First-principles data

| formula | symmetry | case | theory | remark | result | measured |
|---|---|---|---|---|---|---|
| Bi2STeCl2 | P3m1 | -1% uniaxial strain along [0001] | rVV10 | - | calculated minimum direct energy gap 0.987 eV | - |
| tetragonal RuCuGa₂ | P4/mmm | - | AM05 | - | electronic DOS in a window of about ±0.2 eV centered on the Fermi energy 0.471 states/eV per atom; average vF 5.568 10⁵ m/s | - |
| 3R-AgGaO₂ | - | -3% uniaxial deformation along [11̄00] | BLYP+D3(BJ) | - | V/N 12.3 Å³/atom | unstrained AgGaO2 (Pna21): volume = 13.59 Å³/atom (293 K, diffraction) |
| monoclinic Mg₃Hf₅ZrN₃ | Cm | - | DFT (r2SCAN) | - | V/N 17.3 Å³/atom | - |
| orthorhombic ordered Ga₀.₅Al₁.₅NAs | Cmm2 | - | DFT-PBEsol | - | electronic DOS in a window of about ±0.4 eV centered on the Fermi energy 0.176 states/eV per atom | - |
| hexagonal Mg₃Rh₂PtIn₃ | P6̄2m | - | PBEsol+DMFT | - | highest long-lived on-site d-electron moment in the paramagnetic (PM) phase 0.073 Bohr magnetons; largest instantaneous d-shell magnetic moment 1.093 Bohr magnetons; quasiparticle mass renormalization 1.064 | - |
| FeRuSi2 | P4/mmm | - | RPA@r2SCAN | - | energy of mixing ΔE_mix (reference states: FeSi and RuSi, both in space group Pm3̄m) 52.28 meV per atom | - |
| rhombohedral ordered Cs₀.₅K₀.₅Cl | R3̄m | - | hybrid DFT (HSE06) | - | calculated band-gap energy 4.40 eV | - |
| rhombohedral In₅NP₄ | R3m | +3% uniaxial deformation along [0001] | SevenNet-0 (machine-learned potential) | - | V/N 24.4 Å³/atom | - |
| rhombohedral Pb₂CdSnTe₄ | R3m | - | DFT (r2SCAN) | without LO-TO splitting | maximum zone-center phonon frequency (no LO-TO splitting) 129 cm^-1 | - |
| cubic Ba₂TiMnO₆ | Fm3̄m | - | HISS | not the ground state | lowest Γ-point phonon frequency excluding acoustic modes (imaginary reported as negative) -190.1 cm^-1 | - |
| orthorhombic B₅N₃PAs | Imm2 | - | DFT (r2SCAN) | - | lowest Γ-point phonon frequency excluding acoustic modes (imaginary reported as negative) 182.4 cm^-1 | - |